Simulation summary

At the BEEF-vdW level, lanthanum nickel germanide (La2NiGe3) (Pmm2, #25) shows a calculated energy band gap of 0.00 eV. Experiment gives La2NiGe3 (AlB2-derived hexagonal, P6/mmm) a band gap of 0 eV (a metal, no gap).
According to HSE06, MgO (magnesium oxide) has a calculated energy band gap of 6.59 eV. In experiments on it, the band gap is 7.8 eV.
At the HISS level, Ba3Y (P-6m2) shows a calculated energy band gap of 0.00 eV.
According to HISS+SOC, zinc copper silicide (ZnCuSi) (F-43m, #216) (keeping the AuCuSi lattice) has a calculated energy band gap of 0.00 eV.
At the r2SCAN level, gallium tin bismuth selenide (Ga4SnBi2Se) (I-42m, #121) (keeping the Ga4SnSb2Se lattice) shows a calculated energy band gap of 0.00 eV.
According to HSE06, AlB2N3 (P3m1, #156) has a calculated energy band gap of 4.48 eV.
According to r2SCAN+rVV10, manganese iron zinc nitride (MnFe2ZnN) (P4/mmm, #123) (+2% (110) biaxial strain, out-of-plane dimension fixed) has a calculated energy band gap of 0.00 eV.
According to PBEsol, BaGa2 intermetallic (Fd-3m, #227) has a calculated energy band gap of 0.00 eV.
According to HSE06, MgZn3Se2STe (Cm) has a calculated energy band gap of 2.21 eV.
According to HSE06, mercury molybdenum fluoride (HgMoF6) (R-3m, #166) has a calculated energy band gap of 0.92 eV.
According to HSE06, CdAlPSe (R3m, #160) has a calculated energy band gap of 2.36 eV.
At the HSE06+D3 level, alpha-carbon tetrafluoride (under an applied pressure of 2 GPa) shows a calculated energy band gap of 12.30 eV.